DFT results

Q: What does optB86b-vdW give for Mo2TaV (space group Cmmm, orthorhombic) (remark: doubtful: it includes the strain energy of another functional's geometry)?
A: The formation energy per atom is -0.09 eV atom⁻¹.

Q: What does MS-PBEl give for La2MgOY (space group P4/mmm, tetragonal)?
A: The formation energy per atom is -1.19 eV atom⁻¹.

Q: What does r²SCAN+D3(BJ)-ATM give for InGa2P2As (space group P1) (remark: doubtful: it includes the strain energy of another functional's geometry)?
A: The formation energy per atom is -0.43 eV atom⁻¹.

Task: estimate the HSE06 result for ordered Ba0.5Sr0.5SbAs (space group Pm, monoclinic) (remark: doubtful: it includes the strain energy of another functional's geometry).
Answer: formation energy per atom -0.83 eV atom⁻¹

Q: What does r²SCAN+D3(BJ) give for ZrTiGeS6 (space group P3m1)?
A: The formation energy per atom is -1.25 eV atom⁻¹.

Task: estimate the PET-MAD-S 1.6 (machine-learned potential) result for Br3Fr2I2Na3 (space group C2/m, monoclinic).
Answer: formation energy per atom -1.81 eV atom⁻¹

Q: What does r²SCAN+rVV10 give for MoN3NbZr (space group P-3m1, trigonal)?
A: The formation energy per atom is -1.19 eV atom⁻¹.

Task: estimate the r²SCAN+D3(BJ) result for BaBi2InLi (space group I-4m2, tetragonal) (remark: doubtful: it includes the strain energy of another functional's geometry).
Answer: formation energy per atom -0.71 eV atom⁻¹

Q: What does rSCAN give for As4BeGeMnSi (space group I-4, tetragonal) (remark: doubtful: it includes the strain energy of another functional's geometry)?
A: The formation energy per atom is -0.21 eV atom⁻¹.

Task: estimate the r²SCAN+D3(BJ) result for Bi2Te3 (bismuth(III) telluride) (space group C2/m, monoclinic).
Answer: formation energy per atom -0.20 eV atom⁻¹
Measurements on Bi2Te3 (R-3m) find a formation enthalpy of -17.9 kcal/mol, or -0.155 eV/atom (298 K, EMF).

Task: estimate the PBEsol result for GaAl3N3Sb (space group Amm2).
Answer: formation energy per atom -0.48 eV atom⁻¹

Task: estimate the LDA result for marcasite-type osmium diantimonide (remark: doubtful: it includes the strain energy of another functional's geometry).
Answer: formation energy per atom -0.01 eV atom⁻¹
Experimentally, OsSb2 (Pnnm) has a formation enthalpy of -22.2 kJ/mol (powder, high-temperature direct synthesis calorimetry).

Task: estimate the HSE06 result for Mg2SeTe (space group P4/mmm).
Answer: formation energy per atom -1.13 eV atom⁻¹

Task: estimate the RPA@r²SCAN result for C2NbW (space group Pmm2, orthorhombic).
Answer: formation energy per atom -0.19 eV atom⁻¹

Q: What does PET-OMat-S (machine-learned potential) give for TiGeSi (space group Cmmm)?
A: The formation energy per atom is -0.29 eV atom⁻¹.

Q: What does AM05 give for Ta2Nb2AsP3 (space group Cm) (remark: doubtful: it includes the strain energy of another functional's geometry)?
A: The formation energy per atom is -0.95 eV atom⁻¹.

Q: What does HSE06 give for Si2Ti2V (space group P4/mbm, tetragonal)?
A: The formation energy per atom is -0.79 eV atom⁻¹.

Q: What does PBEsol give for Ge2Ir (space group Fm-3m, cubic)?
A: The formation energy per atom is -0.26 eV atom⁻¹.

Task: estimate the r2SCAN result for Cu2HgSe3SnTe (space group Cm, monoclinic).
Answer: formation energy per atom -0.29 eV atom⁻¹

Q: What does rev-vdW-DF2 give for Rh3Al (space group I4/mmm) (remark: doubtful: it includes the strain energy of another functional's geometry)?
A: The formation energy per atom is -0.45 eV atom⁻¹.

Task: estimate the vdW-DF3-opt1 result for InGa2PAs2 (space group Cm) (remark: doubtful: it includes the strain energy of another functional's geometry).
Answer: formation energy per atom -0.28 eV atom⁻¹

Q: What does HSE06 give for AuSb (space group P21/m) (remark: doubtful: it includes the strain energy of another functional's geometry)?
A: The formation energy per atom is 0.02 eV atom⁻¹.

Task: estimate the RPA@r²SCAN result for LaO6Sc3 (space group R3, rhombohedral).
Answer: formation energy per atom -3.77 eV atom⁻¹

Task: estimate the LDA result for Mn3CrAl2B4 (space group Cm) (remark: doubtful: it includes the strain energy of another functional's geometry).
Answer: formation energy per atom -0.51 eV atom⁻¹

Q: What does vdW-DF3-opt2 give for ordered In0.2Al0.8P (space group R3m, rhombohedral) (remark: doubtful: it includes the strain energy of another functional's geometry)?
A: The formation energy per atom is -0.54 eV atom⁻¹.

Task: estimate the SevenNet-l3i5 (machine-learned potential) result for Al2AsB2N3 (space group Pmm2, orthorhombic) (remark: doubtful: it relaxed to a cell whose proportions differ from the given one's by over 8%).
Answer: formation energy per atom -0.60 eV atom⁻¹

Q: What does r2SCAN give for Ba2O6TaTl (space group Fm-3m, cubic)?
A: The formation energy per atom is -2.67 eV atom⁻¹.

Task: estimate the HSE06 result for ordered Hg0.5Zn0.5Se0.5Te0.5 (space group P3m1, trigonal).
Answer: formation energy per atom -0.48 eV atom⁻¹

Q: What does PET-OMAD-S (machine-learned potential) give for wurtzite-derived Mg2SbN3 (space group Cmc21)?
A: The formation energy per atom is -0.45 eV atom⁻¹.

Q: What does LDA give for Ga2MgN4Pb (space group I-42m, tetragonal) (remark: doubtful: it includes the strain energy of another functional's geometry)?
A: The formation energy per atom is -0.40 eV atom⁻¹.

Q: What does AM05 give for CsRbLi4Bi2 (space group Pmm2)?
A: The formation energy per atom is -0.47 eV atom⁻¹.

Task: estimate the LDA result for ordered Cd0.25Zn0.75Te0.5Se0.5 (space group Pmm2, orthorhombic).
Answer: formation energy per atom -0.48 eV atom⁻¹